1. tetragonal Ba4Rh2AgAuN2 (No. 123), P4/mmm ordering, 100% unlike pairs: r²SCAN crystallographic density D_x 7.197 g/cc, average nearest-neighbour interatomic distance 2.599 Å
2. trigonal TiVS2 (No. 149): r²SCAN crystallographic density D_x 4.805 g/cc, average nearest-neighbour interatomic distance 2.414 Å, a 5.607 Å, lattice parameter c 6.204 Å
3. tetragonal ZnTl2CdF6 (No. 123), pressurized to 3 GPa: GLLB-SC calculated band gap 6.41 eV
4. PdHgIn4 (Fd-3m): PBEsol calculated band gap 0.00 eV
5. orthorhombic Ir7Pt (No. 42), +1.5% [001] uniaxial strain: r²SCAN maximum distance from Pt to its first-shell neighbors 2.771 Å, avg. transverse strain ε_T -0.412 %
6. tetragonal Tl2CoSnTe4 (No. 121): SOGGA electronic density of states near the Fermi level (within about 0.4 eV) 0.431 states/eV per atom, highest spin magnetic moment among all atomic sites 2.085 μB
7. orthorhombic CdZnSnO4 (No. 51), uniaxial [001] strain of -3%, laterally clamped: MACE-MPA-0 (machine-learned potential) strain energy 6.912 meV/atom, axial stress under uniaxial loading (tensile positive) -5.676 GPa
8. tetragonal RhCo3Ni2Ga6 (No. 139), +3% isotropic strain within the (110) plane: r²SCAN cell volume per atom 12.5 Å³/atom
9. tetragonal Ba4CdO5 (No. 87): PBEsol cell volume per atom 19.0 Å³/atom
10. CePd2Al3In5 (Cm), +1.5% biaxial strain in the (100) plane: PBEsol net magnetic moment μ 0.09 Bohr magnetons per atom
11. tetragonal MgPd5Al2 (No. 139): r²SCAN cell volume per atom 14.7 Å³/atom
12. tetragonal Mo3Cr5 (No. 123): PBEsol cell volume per atom 12.8 Å³/atom
13. Sr2In3GaO8 (R-3m): evGW0@r2SCAN calculated band gap 3.49 eV
14. trigonal Hf6NO (No. 147): r²SCAN cell volume per atom 17.2 Å³/atom
15. Pd3Co2In2 (C2/m), +1.5% biaxial strain in the (100) plane: MVS DOS spin polarization near E_F -58.23 %, highest spin magnetic moment among all atomic sites 1.978 μB
16. C22H24Te4 (P-1): r2SCAN+D3(BJ) hole eff. mass (directional harmonic avg.) 3.479 mₑ
17. cubic Rb2MnCl6 (No. 225), parallel spin alignment: r²SCAN cell volume per atom 26.8 Å³/atom [lab value: Rb2MnCl6 (Fm-3m): volume 26.45 Å³/atom (diffraction)]
18. hexagonal ScTe (No. 194): r²SCAN E_form -1.33 eV/atom
19. tetragonal WPd3Cu2 (No. 123): EAM (force field) cell volume per atom 14.6 Å³/atom
20. monoclinic HfVO4 (No. 12), +2.4% isotropic strain within the (001) plane: optB88-vdW highest spin magnetic moment among all atomic sites 0.956 μB
21. monoclinic ScAuV2O7 (No. 5): r2SCAN-L cell volume per atom 13.7 Å³/atom
22. Ag4Co (Ibam), +1.5% uniaxial strain along [100]: rev-vdW-DF2 net magnetic moment μ 0.31 Bohr magnetons per atom
23. orthorhombic CaAgSb (No. 62), biaxially strained by +1.5% in the (001) plane, cell otherwise fixed: r2SCAN+D4+SOC strain energy 4.330 meV/atom, average in-plane stress (tensile positive) 1.806 GPa
24. CaMgPd2Si2 (P-3m1), +1% uniaxial strain along [11-20]: PBEsol electronic density of states near the Fermi level (within about 0.2 eV) 0.423 states/eV per atom, strain energy 0.882 meV/atom, axial stress under uniaxial loading (tensile positive) 1.404 GPa